Calculated properties

r2SCAN+rVV10 gives cubic perovskite BaMoO3 a calculated band-gap energy of 0.00 eV.
In the lab, Bi2O3 (Pccn) shows a volume of 17.62 Å³/atom (293 K, diffraction). r2SCAN predicts that ε-Bi2O3 has a cell volume per atom of 18.2 Å³/atom.
r2SCAN+U predicts that MoO(SO4) (No. 11) has a magnetization M of 0.00 Bohr magnetons per atom.
r2SCAN predicts that Mg2BC (P63/mmc) (spin-orbit: if heavy) has an electrical resistivity of a square nanowire 8 nm wide at 300 K (r2SCAN, with any SOC correction) of 17.0 μΩ·cm.
r2SCAN gives Ac4IrCSeI (C2/m) a cell volume per atom of 32.9 Å³/atom.
self-consistent phonons (a learned potential corrected by r2SCAN+rVV10, on DFT's structure as the potential relaxed it when warm) predicts that ScInSe2 (No. 166) has a lowest temperature of dynamical stability from SCPH with an r2SCAN-corrected MLIP of 0.0 K, a degree of anharmonicity σ at 300 K from SCPH with a machine-learned potential corrected to r2SCAN, neglecting zero-point vibrations of 0.29, a static-limit frequency of the lowest-lying mode that doubles the unit cell, from SCPH at 300 K with a machine-learned potential corrected to the r2SCAN level of 28 cm-1, a static-limit frequency of the softest q = 0 optical phonon at 300 K from SCPH with a machine-learned force field corrected to r²SCAN of 47 cm-1, a lowest optical phonon frequency at q = 0 in the static limit, if the mode is polar, at 300 K from SCPH with a machine-learned potential corrected to r2SCAN of 47 cm-1 and a lowest static mode wavenumber in the superlattice at 300 K from SCPH using an r2SCAN-corrected machine-learned force field of 26 cm-1.
r2SCAN gives TaMo (No. 129) a ΔHf of -0.14 eV per atom.
r2SCAN gives ZrNbC2 (No. 166) (spin-orbit: if heavy) an electrical resistivity of a square nanowire 8 nm wide at 300 K (r2SCAN, with any SOC correction) of 35.0 μΩ·cm.
r2SCANh, of the electrons alone, at long wavelengths predicts that Tl2Pb2ZrO5 (C2/m) has a birefringence Δn of 0.169 and a refractive index (RI) of 2.597.
r2SCAN gives Ca2Zr7O16 (No. 148) a static relative permittivity of 21.1.
r2SCAN predicts that Cs2GaAlSe4 (No. 5) has a ΔHf of -1.28 eV per atom.
r2SCAN gives SrZn4Ge (P-6m2) a signed spin polarisation of the current (majority +, minority −) of 0.00 %, a lowest intraband plasma frequency over all polarization directions of 4.99 eV, a maximum plasma frequency over all directions of 6.13 eV, a ρ0λ of 15.4 10⁻¹⁶ Ω m², a minimum ρλ over the transport axes of 12.9 10⁻¹⁶ Ω m² and a ρλ along the worst axis of 17.1 10⁻¹⁶ Ω m².
r2SCAN predicts that Ga2Al4O9 (No. 165) has a K0 of 249 GPa.
r2SCAN+rVV10 gives Tl2SiTe2Se (No. 14) a magnetization M of 0.00 Bohr magnetons per atom.
r2SCAN, from the optical spectrum predicts that Mn7Co (No. 229) has a free-carrier plasma frequency ωp of 4.26 eV.
r2SCAN+rVV10 predicts that Ge7As7P24 (No. 2) has a magnetization M of 0.00 Bohr magnetons per atom.